{"compound": "NiAs-type NiBi", "system": "uniaxial strain ε = -2% along [0001]", "method": "PET-OMAD-S (machine-learned potential)", "remark": "without LO-TO splitting", "highest Γ-point phonon frequency [1/cm]": 232}
{"compound": "sulvanite Cu3NbS4", "space_group": "P-43m", "system": "+1% uniaxial strain along [001]", "method": "PBEsol", "lowest optical phonon frequency at Γ (imaginary shown as negative) [1/cm]": 89.83}
{"compound": "orthorhombic TiTa2NbO8", "space_group": "Cmmm", "method": "PET-OMat-S (machine-learned potential)", "average volume per atom [Å³ per atom]": 12}
{"compound": "TiSiC2", "space_group": "P3m1", "system": "+1.5% biaxial strain in the (0001) plane, other dimensions held", "method": "PBEsol", "remark": "doubtful", "static dielectric constant ε_0": 23}
{"compound": "hexagonal PbTiN2", "space_group": "P-6m2", "method": "LDA", "mean density of states in a window of roughly ±0.2 eV centred on E_F [states/eV per atom]": 0.889, "average Fermi velocity [10⁵ m/s]": 2.488, "spin polarisation in the vicinity of the Fermi level [%]": 18.11, "maximum atom-resolved spin moment [Bohr magnetons]": 0.425}
{"compound": "monoclinic TiSiO4", "space_group": "P21", "system": "in the unit cell of SiGeO4", "method": "r2SCAN", "remark": "doubtful", "directionally averaged hole effective mass (harmonic mean) [m_e]": 2.887}
{"compound": "trigonal Al3AsSb2", "space_group": "P3m1", "system": "biaxially strained by -3% in the (11-20) plane", "method": "LDA", "average volume per atom [Å³ per atom]": 25}
{"compound": "rhombohedral BiBPAs", "space_group": "R3m", "method": "PBEsol", "density ρ [g/cm3]": 6.483, "avg. NN distance r_NN [Å]": 2.164, "a-axis length [Å]": 3.548, "lattice constant c [Å]": 22.95, "avg. NN distance at the Bi site (4 neighbors) [Å]": 2.835}
{"compound": "rhombohedral BiSbSe3", "space_group": "R3m", "system": "biaxially strained by -0.5% in the (0001) plane", "method": "LDA (VWN)", "calculated electronic band gap [eV]": 0.0}
{"compound": "monoclinic K2LaYTe4", "space_group": "C2/m", "method": "MACE-MPA-0+D3(BJ) (machine-learned potential)", "E_f [eV/atom]": -1.4}
{"compound": "tetragonal Cs2LiYCl6", "space_group": "P4/mmm", "system": "P4/mmm ordering, 67% unlike pairs", "method": "PBEsol", "average volume per atom [Å³ per atom]": 28, "lab value": "Cs2LiYCl6 (Fm-3m): volume 28.82 Å³/atom (diffraction)"}
{"compound": "hexagonal HfNb5N6", "space_group": "P-6m2", "method": "PBE", "remark": "doubtful: it includes the strain energy of another functional's geometry", "E_f [eV/atom]": -1.2}
{"compound": "Sr2NbTiO6", "space_group": "I4/m", "method": "PBE", "mean density of states in a window of roughly ±0.2 eV centred on E_F [states/eV per atom]": 0.213}
{"compound": "Hf2Zr2C3N", "space_group": "R-3m", "system": "+1% biaxial strain in the (0001) plane", "method": "PBEsol", "average volume per atom [Å³ per atom]": 12}
{"compound": "WMoS2Se2", "system": "sheet, +1.6% uniaxial strain along a shortest lattice vector", "method": "GFN1-xTB (tight binding)", "calculated minimum direct band gap [eV]": 1.614}
{"compound": "In2GaSb3", "space_group": "Imm2", "system": "+3.6% uniaxial strain along [100]", "method": "r2SCAN", "σ_uniaxial (tensile > 0) [GPa]": 2.150}
{"compound": "monoclinic Y2TaNbO8", "space_group": "C2", "system": "uniaxial strain ε = +1.5% along [001]", "method": "MACE-MPA-0 (machine-learned potential)", "strain energy [meV per atom]": 1.922, "σ_uniaxial (tensile > 0) [GPa]": 3.181}
{"compound": "orthorhombic Mg4HfTiO8", "space_group": "P2221", "system": "biaxially strained by +1.6% in the (001) plane", "method": "HSE06", "calculated minimum direct band gap [eV]": 5.368}
{"compound": "orthorhombic TiRh2CuAl8", "space_group": "Cmmm", "system": "uniaxial strain ε = +3% along [001]", "method": "PET-OMAD-S (machine-learned potential)", "average volume per atom [Å³ per atom]": 18}
{"compound": "triclinic H12CuSnN2O6", "space_group": "P-1", "system": "biaxially strained by +3% in the (100) plane, cell otherwise fixed", "method": "r²SCAN+D3(BJ)", "avg. NN distance r_NN [Å]": 1.092, "shortest Sn–neighbor distance in the first coordination shell [Å]": 2.055, "maximum distance from Sn to its first-shell neighbors [Å]": 2.109}
{"compound": "tetragonal MgCdPb2O4", "space_group": "I4mm", "system": "biaxially strained by -0.8% in the (001) plane", "method": "r²SCAN+rVV10", "(001) out-of-plane strain [%]": 0.943}
{"compound": "w-BN", "space_group": "P63mc", "system": "uniaxial strain ε = +1% along [0001]", "method": "r2SCAN", "calculated electronic band gap [eV]": 5.7, "lab value": "unstrained BN (h-BN, P63/mmc): band gap 5.9 eV (approximate)"}
{"compound": "tetragonal Ba6PtSnO2", "space_group": "P4/mmm", "method": "LDA", "average volume per atom [Å³ per atom]": 30}
{"compound": "NaCuO", "space_group": "P4/mmm", "method": "PBEsol", "density ρ [g/cm3]": 4.051, "avg. NN distance r_NN [Å]": 2.003, "a-axis length [Å]": 3.422, "avg. NN distance at the Na site (2 neighbors) [Å]": 2.420}
{"compound": "tetragonal InBN2", "space_group": "P-4m2", "method": "PBE", "bulk modulus B_0 [GPa]": 204}
{"compound": "trigonal Sn3SSe2", "space_group": "P-3m1", "system": "3 GPa", "method": "PBEsol", "a-axis length [Å]": 4.091, "lattice constant c [Å]": 9.995, "density ρ [g/cm3]": 6.261, "avg. NN distance r_NN [Å]": 2.876}
{"compound": "trigonal PbZnNCl", "space_group": "P3m1", "method": "PBE+D3(BJ)", "remark": "without LO-TO splitting", "highest Γ-point phonon frequency [1/cm]": 703}
{"compound": "HfPt2SSe5", "system": "two-dimensional crystal, +1% uniaxial strain along the shortest lattice vector", "method": "HSE06@PBE", "calculated electronic band gap [eV]": 1.4}
{"compound": "monoclinic GeSn2N4", "space_group": "Pm", "system": "4 GPa", "method": "HSE06+D3(BJ)", "calculated electronic band gap [eV]": 1.8}
{"compound": "rock-salt ScSb", "space_group": "Fm-3m", "system": "-2% uniaxial strain along [001]", "method": "SevenNet-0 (machine-learned potential)", "strain energy [meV per atom]": 2.964, "σ_uniaxial (tensile > 0) [GPa]": -1.917}
{"compound": "CaZn5O6", "space_group": "P3m1", "method": "MACE-MPA-0 (machine-learned potential)", "lowest optical phonon frequency at Γ (imaginary shown as negative) [1/cm]": 29.54}
{"compound": "4H-SiC", "space_group": "P63mc", "system": "+2.4% uniaxial strain along [1-100], other dimensions held", "method": "Vashishta (force field)", "strain energy [meV per atom]": 7.085, "σ_uniaxial (tensile > 0) [GPa]": 8.874}